Simulation summary

formula & space group & case & observed & theory & remark & result \\
\hline
Nb$_3$Ni$_2$ & I4/mmm, #139 & (110) surface, 6.8 Å film & - & MACE-MPA-0 (machine-learned potential) & - & surface energy σ 2.04 J m-2 \\
PtAu$_3$ & P4/mmm, #123 & (110) surface, 8.1 Å film & - & r2SCAN+rVV10 & - & DOS within ~0.2 eV of E$_F$ 0.394 states/eV per atom \\
CdZnS2 & F-43m & neutral S vacancy (next to 4 Cd), 32-atom cell, from the pure elements & - & GGA-PBEsol & - & energy of formation 1.80 eV \\
Ni$_3$Al & Pmmn, #59 & (100) surface, 8.1 Å film & - & r²SCAN & - & DOS within ~0.2 eV of E$_F$ 1.331 states/eV per atom \\
ordered Cd$_{0.75}$Zn$_{0.25}$S$_{0.75}$Te$_{0.25}$ & Cm, #8 & (010) surface, 8.3 Å film & - & r²SCAN & - & EA 3.85 eV \\
Ni2InTaO6 & R3 & N substituting for O (site 1 of 2), 1 in 24 & - & r2SCAN+rVV10 & doubtful & calculated largest gap near E$_F$ 1.325 eV \\
Pb$_7$Se$_2$Te$_5$ & P$\bar{1}$, #2 & - & - & LDA & - & calculated largest gap near E$_F$ 0.638 eV; calculated HOMO-LUMO energy gap ΔE$_{HL}$ 0.638 eV \\
LaSbO$_4$ & C2/c, #15 & (001) surface, 8.2 Å film & - & HLE16 & - & VBM depth below vacuum 7.53 eV \\
Zr$_3$S$_2$Se$_4$ & - & neutral sulfur on the selenium site (S$_{Se}$) (site 2 of 2) in a sheet, 27-atom cell & - & HSE & - & calculated largest gap near E$_F$ 1.514 eV; calculated HOMO-LUMO energy gap ΔE$_{HL}$ 1.514 eV \\
ordered YIr$_2$Ge$_{0.5}$Si$_{1.5}$ & P$\bar{4}$m2, #115 & neutral iridium vacancy (V$_{Ir}$) (site 2 of 3), 30-atom cell & - & r²SCAN & - & DOS within ~0.4 eV of E$_F$ 0.460 states/eV per atom \\
MnHgC$_4$N$_4$S$_4$ & I$\bar{4}$, #82 & substitutional arsenic on the sulfur site (As$_{S}$), 1 in 8 & - & GGA-PBEsol & - & energy of substitution 1.69 eV \\
Rb4Cd4O2SeS3 & P1 & - & - & GGA-PBEsol & - & formation energy -1.01 eV/atom \\
HfNi4Al3 & R-3m & Ge substituting for Al (8-fold site), 1 in 12 & - & HSE & - & DOS within ~0.4 eV of E$_F$ 0.391 states/eV per atom \\
Ba$_4$O$_3$ & R$\bar{3}$m, #166 & - & - & HSE & - & DOS within ~0.4 eV of E$_F$ 0.328 states/eV per atom \\
Mg$_2$FeH$_6$ & Fm$\bar{3}$m, #225 & - & a = 6.43 Å (diffraction) & r²SCAN & - & a 6.345 Å \\
FeRh$_5$Ga$_4$ & P4/mmm, #123 & (110) surface, 6.3 Å film & - & r2SCAN+rVV10 & - & DOS within ~0.2 eV of E$_F$ 0.492 states/eV per atom; spin polarization ratio near the Fermi energy -20.74 %; highest spin moment of any atom 3.519 μ_B \\
Sc5Ag4Al & P4/mmm & (110) surface, 4.8 Å film & - & HSE12 & - & DOS within ~0.2 eV of E$_F$ 0.650 states/eV per atom \\
YF$_3$ & P$\bar{3}$c1, #165 & - & - & HSE & - & calculated largest gap near E$_F$ 9.979 eV; calculated HOMO-LUMO energy gap ΔE$_{HL}$ 9.979 eV \\
cinnabar-type HgTe & - & substitutional zirconium on the mercury site (Zr$_{Hg}$), 1 in 12 & - & HSE & - & calculated HOMO-LUMO energy gap ΔE$_{HL}$ 0.000 eV \\
β-Co & - & - & - & PBEsol+DMFT & - & maximum dynamically screened moment of a d shell in the paramagnetic state 0.618 μ_B; instantaneous d-shell moment (maximum over sites) 1.577 μ_B; quasi-particle mass in units of the bare band mass 1.982 \\
ordered In$_{0.75}$Al$_{0.25}$P$_{0.625}$Sb$_{0.375}$ & Pm, #6 & substitutional ruthenium on the indium site (Ru$_{In}$) (site 5 of 6), 1 in 12 & - & r2SCAN+rVV10 & - & energy of substitution 1.74 eV \\
Ga$_3$NP$_2$ & I$\bar{4}$m2, #119 & (100) surface, 3.6 Å film & - & SCAN & - & EA 4.00 eV \\
Ti$_3$Ni$_2$ & P4/mmm, #123 & (110) surface, 4.2 Å film & - & AM05 & - & DOS within ~0.2 eV of E$_F$ 1.263 states/eV per atom \\
Ti$_2$Ni & Fd$\bar{3}$m, #227 & substitutional arsenic on the nickel site (As$_{Ni}$), 1 in 8 & - & GGA-PBEsol & - & DOS within ~0.4 eV of E$_F$ 1.359 states/eV per atom \\